DFT results

Crystal; Space group; Case; measured; Method; Volume per atom [Å³ per atom]
Na2SiAsP; Ima2; -; -; r²SCAN; 22.7
HgCN₂ (mercury(II) cyanamide); P2₁/c, #14; -; volume 15.25 Å³/atom (diffraction); r2SCAN+rVV10; 15.1
Pb₂CGe; R3m, #160; -; -; GGA-PBEsol; 24.6
InCu₃SrO₄; Ama2, #40; -; -; r²SCAN; 13.5
ordered FeCu₂In₀.₅Ga₀.₅; P4/mmm, #123; -; -; GGA-PBEsol; 12.8
Sn₇SSe₅Te; R3m, #160; -; -; GGA-PBEsol; 26.5
rock-salt ZnS; Fm-3m; -2.4% biaxial strain in the (001) plane; unstrained ZnS (10-layer polytype, P63mc): volume 19.76 Å³/atom (diffraction); r²SCAN; 15.8
Ni₈PtFeMn₂; Cm, #8; -0.8% biaxial strain in the (100) plane; -; r²SCAN; 11.4
ordered Hf₀.₅Zr₀.₅TiAs; Cmcm, #63; -; -; r²SCAN; 17.5
GaAlMg₅Ca; C2/c, #15; -; -; PET-MAD-S 1.6 (machine-learned potential); 23.7
Pd4NiAuSn2; Pmmm; -; -; HISS; 15.7
Fe₂MnTi; P4/mmm, #123; -; -; MACE-MPA-0 (machine-learned potential); 12.5
YPo; P6₃/mmc, #194; -; YPo (Fm-3m): volume 30.53 Å³/atom (diffraction); PET-MAD-S 1.6 (machine-learned potential); 31.5
VMo3; Fm-3m; at 5 GPa; -; vdW-DF2; 15.7
TiNi2Si6; Immm; -2% biaxial strain in the (010) plane; -; r²SCAN; 13.7
Mn₈ReW₃; P3m1, #156; -; -; MACE-MPA-0 (machine-learned potential); 12.4